MVS run on C28H18P6 [P-1] finished: calculated E_gap = 1.56 eV
M06-SX run on Hf2TiPd4Bi4 [Pm] finished: calculated E_gap = 0.00 eV
HSE06 run on FeTe3 [P2_1/m] finished: calculated E_gap = 0.00 eV
SCAN run on Mn3Se4 [P6_3/m], non-spin-polarized finished: calculated E_gap = 0.00 eV
GAM run on ordered ZrVSi0.5Ge0.5 [I4mm] finished: calculated E_gap = 0.00 eV
PBEsol+SOC run on TiPtNi2Ge2 [P4mm] finished: calculated E_gap = 0.00 eV
mBEEF run on ScFeC2 [P4/nmm] finished: calculated E_gap = 0.00 eV
TPSSh run on BeZn2SeTe2 [P3m1] finished: calculated E_gap = 1.69 eV
HISS run on Ba3Ag2P4 [C2/m] finished: calculated E_gap = 0.00 eV
vdW-DF3-opt1 run on Pb2Cd3SnSe6 [P3m1] finished: calculated E_gap = 0.00 eV
PBEsol run on alpha-Si3N4 [P31c], +5.4% shear strain between [0001] and [11-20] finished: calculated E_gap = 4.37 eV [measured: unstrained Si3N4 (P31c): optical gap 5.6 eV (powder, diffuse reflectance edge)]
HSE06 run on Na2Al2As3 [P2_1/c] finished: calculated E_gap = 1.85 eV
r2SCAN run on ScInO3 [Pmn2_1] finished: calculated E_gap = 2.95 eV
rMS-RPBEl run on SrLa2Nb2O9 [I4/mmm] finished: calculated E_gap = 1.83 eV
r2SCAN run on BaGe4O9 [P321], -1.6% equibiaxial strain in (11-20) finished: calculated E_gap = 4.09 eV
PBEsol run on IrSnTe4 [C2/m], P2/m order with 0% unlike pairs finished: calculated E_gap = 0.00 eV